According to PBE+D3, Al3As2Sb (I-4m2) has a bulk modulus B0 of 63 GPa.
According to PBEsol, BeCd3S2Se2 (Cmm2) has a bulk modulus B0 of 63 GPa.
According to r²SCAN, ordered CdSe0.25S0.25Te0.5 (Pm) (biaxial ε∥ = +1.2%, (001) plane) has a cell volume per atom of 31.4 A^3/atom.
According to r²SCAN, ordered Hf0.25Ti0.25Zr0.5O2 (I-42m) (biaxial ε∥ = +2.25%, (001) plane) has a calculated lowest direct band-gap energy E_dir of 3.889 eV.
According to PBEsol, AgSe (C2/c) has a cell volume per atom of 21.3 A^3/atom.
At the PET-OMAD-S (machine-learned potential) level, alpha-cristobalite silica (P41212) (-1% [110] uniaxial strain) shows a cell volume per atom of 14.7 A^3/atom. Experiment gives unstrained SiO2 (P41212) a volume of 14.27 Å³/atom (296 K, diffraction).
According to AM05, Cd3BeSe2Te2 (P3m1) (remark: doubtful; without LO-TO splitting) has a maximum zone-center phonon frequency (no LO-TO splitting) of 485 cm-1.
According to SevenNet-l3i5 (machine-learned potential), RuHfSr2O6 (I4/m) (remark: without LO-TO splitting) has a maximum zone-center phonon frequency (no LO-TO splitting) of 784 cm-1.
At the PBE level, Al2Hg3Co6 (P63/mcm) shows a net magnetization of 0.86 Bohr magnetons per atom.
According to PBE, α-MnS (Fm-3m) (remark: not the ground state) has a lattice parameter a of 5.107 Å, a density ρ of 4.337 g/cm3 and a nearest-neighbor distance averaged over all atoms of 2.554 Å. Experimentally, it has a = 5.226 Å (α, quenched from 1150 C) and a density of 4 g/cm³ (green form).
At the PBEsol level, CaPbZrTiO6 (Aem2) (remark: doubtful) shows a me* of 0.80 m_e.
According to LDA, CSi3 (P3m1) (remark: without LO-TO splitting) has a maximum zone-center phonon frequency (no LO-TO splitting) of 720 cm-1.
At the PBEsol level, FeSi-type RuSi (P213) (+3.6% biaxial strain in the (001) plane, other dimensions held) shows an elastic strain energy of 46.20 meV/atom and a half-trace of the in-plane stress tensor (compression negative) of 14.52 GPa.
According to r²SCAN+rVV10, MnFeCoNi (Pmm2) (-0.8% biaxial strain in the (001) plane) has a net magnetization of 2.07 Bohr magnetons per atom. In the lab, unstrained MnFeCoNi (fcc, Fm-3m) shows a saturation moment per atom of 0.19 μB (as-cast, not at 0 K).
At the LDA level, MnCrB8 (C2/m) (remark: doubtful: it includes the strain energy of another functional's geometry) shows a ΔHf of -0.34 eV per atom.
At the PET-MAD-S 1.6 (machine-learned potential) level, WSn2SiO8 (R3m) (0.5 GPa) shows a cell volume per atom of 26.0 A^3/atom.